| formula | symmetry | theory | remark | result | measured |
|---|---|---|---|---|---|
| CsLaMnS₃ | Cmcm | r²SCAN+rVV10 shifted to the HSE06 gap | - | direct absorption onset at α = 1 μm⁻¹ 3.31 eV; theoretical onset–gap separation (E_onset − E_gap) 0.24 eV; direct absorption onset at α = 10 μm⁻¹ 3.75 eV; absorption coefficient at 589 nm from direct transitions 0.00 per μm; ideal solar cell efficiency for a 0.5 μm thick absorber with direct absorption only 2.1 % | - |
| SrCu2CdF8 | I-4 | DFT-r2SCAN | - | ab-plane hole mass 23 mₑ | - |
| Y₆AuZn₂ | Immm | DFT-r2SCAN | - | PDOS(E_F) of yttrium 4d orbitals per eV per atom of Y 0.94; PDOS(E_F) of gold 5d orbitals per eV per atom of Au 0.099; PDOS(E_F) of zinc 3d orbitals per eV per atom of Zn 0.014 | - |
| CaLa2Te3 | Immm | r²SCAN+rVV10 | - | normalized first moment of the occupied Te 5p projected density of states about E_F -3.93 eV | - |
| Cs₂CaCdBr₆ | P3̄m1 | r²SCAN + SOC | - | valence-band spin-splitting energy 0.00 meV; valence-band spin-splitting constant 0.00 eV Å; SOC-induced conduction-band spin splitting 0.00 meV; spin-splitting coefficient α_CB 0.00 eV Å | - |
| BaRh₂P₂ | I4/mmm | DFT-r2SCAN | metallic, and in good metals electrons carry most of the heat | Wiedemann–Franz estimate of κ_e at T = 300 K 20 W/m·K; B/G ratio 1.90; P-wave velocity V_P 4.87 km/s; transverse sound velocity 2.71 km/s; average sound velocity 3.01 km/s; T_Debye 331 K; κ_ph,min 0.78 W/m·K | Debye temperature = 268 K (polycrystal, calorimetric, T^3 term of the specific heat) |
| LaCu₂ZnAl | I4̄m2 | DFT-r2SCAN | - | real part of the relative permittivity at 633 nm -5.4; imaginary permittivity ε″ at 633 nm 15 | - |
| metanatrolite (Na2Al2Si3O10) | C2 | DFT-r2SCAN | - | energy separation ΔE to the next valence band 0.10 eV | - |
| RbBaRhF6 | F-43m | DFT-r2SCAN | - | heat of formation -2.94 eV/atom | - |
| Pr₃GdAl₄O₁₂ | R32 | DFT-r2SCAN | - | ab-plane hole mass 2.1 mₑ; hole eff. mass (c direction) 1.9 mₑ | - |
| CrVO₃ | P1 | r²SCAN+U | - | effective electron mass at 23° to the a* axis 16 mₑ; electron effective mass at 25° from the b axis 28 mₑ; conduction-band effective mass at 10° from the normal to the (001) plane 39 mₑ | - |
| CoNi14As | Amm2 | DFT-r2SCAN | - | electric field gradient V_zz at Co 2.57 ×10²¹ V/m²; electric field gradient asymmetry η at the cobalt nucleus 0.18; unsigned quadrupole coupling constant (QCC) of Co 26.1 MHz; highest Co NQR frequency 5.58 MHz; electric field gradient V_zz at As 0.96 ×10²¹ V/m²; electric field gradient asymmetry η at the arsenic nucleus 0.60 | - |
| Na₂TlPaTe₄ | P2/m | r²SCAN+rVV10 | - | ΔE_hull 33 meV atom⁻¹; atomisation energy per atom 3.61 eV/atom; mass per unit volume 6.22 g/cm3; formation enthalpy with spin-orbit coupling -0.917 eV/atom | - |
| V₇Fe | I4/mmm | DFT-r2SCAN | - | n(V 3d) per atom summed over filled states 4.0; normalized first moment of the occupied V 3d projected density of states about E_F -1.47 eV; n(Fe 3d) per atom summed over filled states 6.8; normalized first moment of the occupied Fe 3d projected density of states about E_F -2.15 eV | - |
| MnSc2Se4 | C2/m | DFT-r2SCAN | - | bulk modulus B 56 GPa | - |
| Ra₄NpN₅ | I4 | DFT-r2SCAN | - | n(Np 6d) per atom summed over filled states 2.2; band center ε_6d − E_VBM of occupied Np states -2.77 eV; n(Np 5f) per atom summed over filled states 3.7; band center ε_5f − E_VBM of occupied Np states -1.68 eV; n(N 2p) per atom summed over filled states 4.2; band center ε_2p − E_VBM of occupied N states -1.86 eV | - |